Crystal & Symmetry & System & Functional & Remark & Result & experiment \\
\hline
In3PSb2 & I4/mmm & - & SevenNet-0 (machine-learned potential) & - & lowest Γ-point phonon frequency excluding acoustic modes (imaginary reported as negative) -94.77 cm⁻¹ & - \\
monoclinic O$_2$Zr & - & - & HSE06@PBE & - & theoretical band gap 5.56 eV & band gap = 5.83 eV (monoclinic, direct) \\
Sc6Se2Te7 & C2/m & - & HSE & - & theoretical lowest direct bandgap 2.058 eV & - \\
C14 Mg$_2$Sr & - & - & optB88-vdW & doubtful: it includes the strain energy of another functional's geometry & formation energy from the elements -0.13 eV per atom & formation enthalpy = -21.4 kJ/mol \\
CuAu-I-type MnPt & - & -1% (110) biaxial strain & GGA-PBEsol & not the ground state & theoretical band gap 0.00 eV & unstrained MnPt (P4/mmm): band gap = 0 eV (metallic, no gap) \\
ordered WSe$_{1.75}$Te$_{0.25}$ & P3m1, #156 & +3% (0001) biaxial strain, out-of-plane dimension fixed & GFN1-xTB (tight binding) & doubtful & electron effective mass m* 0.73 m0 & - \\
FeB-type PtY & - & ε = +2.4% along [001], all other strain components zero & GGA-PBEsol & - & electronic DOS in a window of about ±0.2 eV centered on the Fermi energy 0.603 states/eV per atom; strain energy E$_s$ 6.125 meV per atom; longitudinal stress in uniaxial tension (+) or compression (−) 3.829 GPa & - \\
InCuSc2O4 & P-6m2 & - & PET-OMAD-S (machine-learned potential) & - & average volume per atom 13.4 Å³/atom & - \\
ordered Hf$_{0.25}$Zr$_{0.25}$Ti$_{0.5}$S$_2$ & Pm, #6 & - & MACE-MPA-0+D3(BJ) (machine-learned potential) & - & modulus of rigidity (Hill average) 35.46 GPa; Young's modulus (Voigt–Reuss–Hill average) 92.83 GPa; Poisson's ratio (Voigt–Reuss–Hill average) 0.309; isotropic aggregate V$_P$ 5.235 km/s; speed of sound (shear waves, polycrystal) 2.752 km/s; θ$_D$ from elastic constants 347.2 K & - \\
VSn4S9Se & P3m1 & +2.4% biaxial strain in the (0001) plane & r²SCAN & - & electronic DOS in a window of about ±0.4 eV centered on the Fermi energy 0.179 states/eV per atom; near-E$_F$ spin polarization 78.28 %; maximum site-projected spin moment 1.486 μB & - \\
Ag$_3$Cu$_3$Sn$_2$ & Pmm2, #25 & +1.5% (001) biaxial strain, out-of-plane dimension fixed & GGA-PBEsol & - & theoretical band gap 0.00 eV & - \\
AgInTe$_2$ & P$\bar{4}$m2, #115 & - & PET-MAD-S 1.6 (machine-learned potential) & - & lowest Γ-point phonon frequency excluding acoustic modes (imaginary reported as negative) 32.27 cm⁻¹ & - \\
GeO$_8$TiZr$_2$ & Cm, #8 & +3% (100) biaxial strain, out-of-plane dimension fixed & PBE0 & - & theoretical lowest direct bandgap 5.683 eV & - \\
MnPS$_3$ & C2/m, #12 & - & rev-vdW-DF2 & - & maximum site-projected spin moment 4.156 μB & ordered moment = 4.43 μB (monoclinic layered, antiferromagnetic, for Mn, neutron powder diffraction) \\
ordered Ba$_{0.5}$Sr$_{0.5}$Hf$_{0.5}$Zr$_{0.5}$O$_3$ & P2/m, #10 & P = 6 GPa & SCAN & - & average volume per atom 13.7 Å³/atom & - \\
GeO$_6$Zr$_2$ & C2, #5 & - & GGA-PBE & - & crystallographic density D$_x$ 2.981 g/cm³; average nearest-neighbour interatomic distance 1.850 angstrom; lattice constant a 9.963 angstrom; lattice constant b 6.086 angstrom; cell length c 6.454 angstrom; lattice angle β of the conventional cell 91.96 deg & - \\
Al$_6$AuLa$_2$Mn & P4mm, #99 & - & GGA-PBE & - & maximum site-projected spin moment 3.300 μB & - \\
TaZr2N3 & I4/mmm & +4.5% uniaxial strain along [100], other dimensions held & r²SCAN & - & average nearest-neighbour interatomic distance 2.231 angstrom; shortest center-to-vertex distance in the Ta coordination polyhedron 2.242 angstrom; largest Ta–ligand distance in the first coordination shell 2.314 angstrom & - \\
sinoite (N$_2$OSi$_2$) & - & -1.5% (010) biaxial strain & HSE & - & theoretical lowest direct bandgap 6.703 eV & - \\
Ba2SrWO6 & R-3 & - & r²SCAN & - & electron effective mass m* 0.85 m0 & - \\
O$_2$Ti & Pnma, #62 & - & GGA-PBEsol & - & theoretical lowest direct bandgap 3.332 eV & O2Ti (anatase, I41/amd): smallest direct gap = 3.98 eV (experiment quoted from earlier work) \\
ordered Mg$_{0.25}$Cd$_{0.5}$Zn$_{0.25}$S & R3m, #160 & - & GGA-PBEsol & - & elastic stiffness constant C$_{13}$ 44.08 GPa; elastic stiffness constant C$_{33}$ 107.7 GPa; elastic stiffness constant C$_{44}$ 16.73 GPa; Poisson's ratio (Voigt–Reuss–Hill average) 0.357; isotropic aggregate V$_P$ 4.718 km/s; speed of sound (shear waves, polycrystal) 2.222 km/s & - \\
CrMoN$_4$W$_2$ & Cm, #8 & +0.75% (100) biaxial strain & GGA-PBE & doubtful & lattice constant a 12.21 angstrom; lattice constant b 2.852 angstrom; cell length c 4.946 angstrom; crystallographic density D$_x$ 12.04 g/cm³; average nearest-neighbour interatomic distance 2.113 angstrom; shortest center-to-vertex distance in the Cr coordination polyhedron 2.073 angstrom & - \\
sphalerite (SZn) & - & - & r²SCAN & - & energy difference ΔE with respect to the P63mc phase -1.27 meV per atom & - \\